DFT results

Task: estimate the r2SCANh result for triclinic Sc₄Nb₃SbP₈O₄₈S₄ (P1, triclinic).
Answer: theoretical band gap 4.00 eV

Task: estimate the DFT-r2SCAN result for GdFe4Al8 (I4/mmm).
Answer: theoretical band gap 0.00 eV

Q: What does DFT-HSE06 give for orthorhombic AlGa₂N₃ (Imm2, orthorhombic)?
A: The theoretical band gap is 3.79 eV.
In experiments on AlGa2N3 (alloy, P63mc), the band gap is 4.09 eV (film, photoluminescence peak).

Q: What does DD-r2SCANH with spin-orbit coupling give for monoclinic LiAsSe₂ (Cc, monoclinic)?
A: The theoretical band gap is 1.10 eV.
When it is measured, the band gap is 1.11 eV (powder).

Q: What does DFT-HSE06 give for tetragonal BaTe₃ (P4̄2₁m, tetragonal)?
A: The theoretical band gap is 1.50 eV.

Task: estimate the r2SCANh result for orthorhombic PtGeSe (Pca2₁, orthorhombic).
Answer: theoretical band gap 1.02 eV

Task: estimate the DFT-r2SCAN result for orthorhombic Sn₄Mg₃La₂ (Cmce, orthorhombic).
Answer: theoretical band gap 0.00 eV

Task: estimate the DFT-HSE06 result for monoclinic V₃Ca₇N₉ (P2₁/m, monoclinic).
Answer: theoretical band gap 1.23 eV

Task: estimate the r2SCANh result for orthorhombic Zn₂BaO₃ (Immm, orthorhombic).
Answer: theoretical band gap 2.98 eV

Task: estimate the DFT-HSE06 result for monoclinic Sc₃LaSe₆ (P2₁/m, monoclinic).
Answer: theoretical band gap 1.04 eV

Q: What does DFT-r2SCAN give for clinopyroxene MnCaSi₂O₆?
A: The theoretical band gap is 3.04 eV.

Task: estimate the DFT-HSE06 result for trigonal K₃TlTe₂O₆ (P3̄, trigonal).
Answer: theoretical band gap 3.97 eV